Experiment gives unstrained Fe3Sn (P63/mmc) an ordered moment of 2.2 μB (for Fe, saturation magnetisation). hexagonal Fe₃Sn (uniaxial [11̄00] strain of -0.5%) was studied in BLYP, where its N(E) within ~0.2 eV of EF equals 0.620 states/eV per atom, its near-EF spin polarization equals -8.59 % and its maximum spin magnetic moment on a single atom equals 2.378 μ_B.

HfNiP (space group P6₃/mmc) was studied in PBEsol, where its N(E) within ~0.2 eV of EF equals 0.530 states/eV per atom, its Drude plasma energy ħω_p averaged over directions equals 4.318 eV, its intraband plasma energy for polarisation parallel to the basal plane equals 4.056 eV, its intraband plasma energy for polarisation parallel to the c axis equals 4.799 eV, its directionally averaged resistivity–mean free path product equals 11.76 10⁻¹⁶ Ω m² and its in-plane ρλ product equals 12.72 10⁻¹⁶ Ω m².

Pd₂AuZn₃ (space group P4/mmm) (under an applied pressure of 2.5 GPa) was studied in AM05, where its computed energy band gap equals 0.00 eV.

HfVB₂ (space group Amm2) was studied in HSE06 (remark: doubtful: it includes the strain energy of another functional's geometry), where its formation energy from the elements equals -0.79 eV per atom.

Within PBEsol, ZnHfBi (space group P4/nmm) is found to have a N(E) within ~0.4 eV of EF of 0.456 states/eV per atom.

CsTlCaBrI₃ (space group Imm2) was studied in PBEsol, where its computed smallest direct gap equals 3.322 eV.

ordered Mg₀.₅Zn₀.₅S₀.₂₅Se₀.₇₅ (space group P3m1) was studied in r2SCAN+D3(BJ)-ATM, where its atomic volume equals 23.3 Å3/atom.

Be₂CdSSe₂ (space group Cmc2₁) was studied in HSE06, where its lowest zone-center optical phonon frequency (negative if imaginary) equals 63.99 cm⁻¹.

Fe₂BiNbO₆ (space group R3) was studied in rVV10, where its formation energy from the elements equals -1.70 eV per atom.

Within HSEsol, CaInVF₆ (space group P312) (uniaxial [0001] strain of -0.75%) is found to have a maximum spin magnetic moment on a single atom of 1.645 μ_B, a strain energy of 0.065 meV atom⁻¹ and a longitudinal stress in uniaxial tension (+) or compression (−) of -0.149 GPa.

CdZrIrNi (space group F4̄3m) was studied in SevenNet-l3i5 (machine-learned potential), where its longitudinal sound velocity vl (polycrystalline) equals 4.256 km s⁻¹, its transverse elastic wave velocity in the polycrystal equals 1.686 km s⁻¹ and its elastic-constant Debye temperature TD equals 221.9 K.

Within r2SCAN, Sr2TaNbO7 (space group Cm) (-4.5% biaxial strain in the (001) plane) is found to have an ε(0) of 9.0.